[GGA-PBEsol] Cs2PdI6 in I4/mmm, #139, ε_biax = +0.5% in the (001) plane: lattice constant a = 8.910 Å, lattice constant c = 8.960 Å, density = 5.293 g/cm³, mean distance to the nearest neighbour = 2.972 Å, shortest distance from I to its first shell of neighbours = 2.631 Å, longest distance from I to its first shell of neighbours = 3.031 Å [measured: unstrained Cs2PdI6 (I4/mmm): a = 8.987, c = 9.24 Å (single crystal, single-crystal X-ray diffraction)]
[GGA-PBE] Sc3InN4 in Pm-3m (remark: doubtful): static dielectric constant = 71.1
[PBE+D3(BJ)] In4Te2SeS in P3m1, +3% biaxial strain in the (0001) plane: volume = 32.7 Å³ per atom
[PET-MAD-S 1.6 (machine-learned potential)] TaWMoP3 in Cm, #8: formation energy = -0.68 eV per atom
[PBE+U] Ag5CrNi4O10 in P-1, #2: volume = 11.3 Å³ per atom
[r2SCAN meta-GGA] PtZrTiS6, 2D sheet, lattice parameters set to HfZrTiS6 values: calculated band gap = 1.31 eV
[r²SCAN+rVV10+SOC] NbWMo2S8 in P-6m2, #187, at 0.5 GPa: density of states within about 0.4 eV of the Fermi level = 0.182 states/eV per atom
[SevenNet-0+D3(BJ) (machine-learned potential)] In2Ga2SSe3 in P3m1, #156: formation energy = -0.54 eV per atom
[GGA-PBE] BaCaHf2O6 in I-42m, #121: calculated band gap = 4.18 eV
[PET-OMat-S (machine-learned potential)] Pd2Ag3 in P4/mmm, #123: lowest optical phonon at the zone centre (negative if imaginary) = 52.45 cm⁻¹
[GGA-PBE] Ag3CuIn2Sn2 in Pm: volume = 21.4 Å³ per atom
[rigid-ion Morse (force field)] orthorhombic SrSnO3 in Pnma, +2% uniaxial strain along [010], other dimensions held: energy relative to the unstrained cell = 3.977 meV/atom, uniaxial stress, positive in tension = 4.655 GPa
[HSEsol] TaVS5 in P2/m: calculated band gap = 0.00 eV
[GGA-PBEsol] CoNiTi2O6 in R3, #146 (remark: not the ground state): volume = 9.9 Å³ per atom
[r2SCAN meta-GGA] NbN in Fm-3m: volume = 10.7 Å³ per atom [measured: volume 10.50 Å³/atom (diffraction)]
[PET-MAD-S 1.6 (machine-learned potential)] YCI, 2D sheet, uniaxial strain of +4.5% in the sheet plane, transverse to the shortest primitive vector: energy relative to the unstrained cell = 9.736 meV/atom, uniaxial stress, positive in tension = 2.938 N/m
[PBE+U] Cs2RbV2F9 in P63/mmc, #194: lattice constant a = 6.338 Å, lattice constant c = 15.51 Å
[r2SCAN meta-GGA] YGa3 in Pm-3m: volume = 19.1 Å³ per atom
[HSE06@PBE] SbI3Cl8 in P-1, #2, [100] axis strained uniaxially by -0.5%: calculated smallest direct gap = 1.866 eV
[r2SCAN meta-GGA] Cr3Ge in Pm-3m, -0.75% biaxial strain in the (111) plane: volume = 11.9 Å³ per atom
[GGA-PBEsol] ordered InAs0.75Sb0.25 in Pmm2, #25: energy relative to the I-42m order = 0.854 meV/atom
[WC] BeO in F-43m, -1.6% biaxial strain in the (111) plane: energy relative to the unstrained cell = 6.423 meV/atom, mean in-plane stress, positive in tension = -9.441 GPa
[GGA-PBEsol] Mg2TiO4 in P-3m1, #164: lowest optical phonon at the zone centre (negative if imaginary) = 89.60 cm⁻¹
[r²SCAN+rVV10] CdSnO2 in P4mm, #99: calculated band gap = 0.58 eV